DFT results

| Formula | Symmetry | Case | Method | Atomic volume [Å^3/atom] | experimental value |
|---|---|---|---|---|---|
| rhombohedral AgNaF6 | R-3 | - | SevenNet-l3i5 (machine-learned potential) | 14.8 | - |
| NiAs-type CuSn | - | -1% (0001) biaxial strain | MS-B86bl | 18.2 | unstrained CuSn (P63/mmc): volume 19.33 Å³/atom (diffraction) |
| trigonal Ru2SrO6 | P-31m | -1.6% (10-10) biaxial strain | PET-MAD-S 1.6 (machine-learned potential) | 13.4 | - |
| tetragonal InZrHf | P4/nmm | -3.6% (110) biaxial strain | r2SCAN meta-GGA | 22.0 | - |
| Be2CdZn3Te6 | P3m1 | - | r2SCAN meta-GGA | 27.6 | - |
| hexagonal ZnLuMg | P-62m | - | BEEF-vdW | 22.0 | - |
| half-Heusler lithium zinc arsenide | - | pressurized to 1.5 GPa | PET-OMat-S (machine-learned potential) | 17.2 | - |
| rock-salt LaS | Fm-3m | - | HSEsol | 24.5 | volume 24.24 Å³/atom (diffraction) |
| monoclinic Cr3Rb3Te5S | Cm | - | HSE06 hybrid DFT | 29.5 | - |
| Cu2TlInSe4 | I-4 | - | PET-OMAD-S (machine-learned potential) | 24.6 | - |
| tetragonal AuScBa2O4 | P4/mmm | - | SCAN+rVV10 | 17.5 | - |
| Mg4PtCuGe2 | P-6m2 | - | HSE06 hybrid DFT | 17.7 | - |
| orthorhombic Pd2W | Immm | +3% (001) biaxial strain | optB88-vdW | 15.9 | - |
| TaPd2 | Immm | - | rVV10 | 16.3 | volume 15.36 Å³/atom (diffraction) |
| hexagonal BiCa | P6_3/mmc | -1.6% (0001) biaxial strain | HSE06 hybrid DFT | 33.9 | - |
| tetragonal HgLaPO | P4/nmm | - | r2SCAN meta-GGA | 20.0 | - |
| trigonal BiCdRbI6 | P312 | pressurized to 6 GPa | r2SCAN meta-GGA | 37.1 | - |
| tetragonal ordered GaP0.5Sb0.5 | I-42d | - | HSE12 | 24.1 | - |
| Cu2Si | R-3m | - | r2SCAN meta-GGA | 12.9 | - |
| Hf3TiPd2 | P4mm | -0.8% biaxial strain in the (001) plane | TM | 18.1 | - |
| monoclinic RuZr2Ge | P2_1/m | - | r²SCAN+rVV10 | 18.7 | - |
| monoclinic germanium disulfide | P2_1/c | - | rVV10 | 24.5 | GeS2 (I-42d): volume 22.88 Å³/atom (diffraction) |
| YSc2InN | P4/mmm | +0.75% uniaxial strain along [110] | HSE12 | 19.2 | - |
| beta-tungsten | - | - | HSE06 hybrid DFT | 16.1 | volume 16.42 Å³/atom (diffraction) |
| tetragonal Mg2LiBa | P4/mmm | - | r2SCAN meta-GGA | 33.2 | - |
| orthorhombic Au4PdCa | Amm2 | - | HSE06 hybrid DFT | 20.3 | - |
| tetragonal RhLaCa2Sr | P4/mmm | - | r2SCAN meta-GGA | 37.1 | - |
| cubic Cu3AsSe4 | P-43m | pressurized to 0.5 GPa | r2SCAN meta-GGA | 21.3 | - |
| hexagonal Ga3Ru2La | P6/mmm | - | MS2 | 17.5 | - |
| Ca2CuO3 | Immm | -2% biaxial strain in the (100) plane | CHGNet 0.3.0 (machine-learned potential) | 12.5 | unstrained Ca2CuO3 (Immm): volume 12.56 Å³/atom (diffraction) |
| Zn2SiO4 | I-42d | at 9 GPa | DFT (PBEsol) | 10.6 | Zn2SiO4 (R-3) at ambient pressure: volume 12.52 Å³/atom (diffraction) |
| monoclinic calcium metavanadate | C2/m | - | DFT (PBEsol) | 14.5 | - |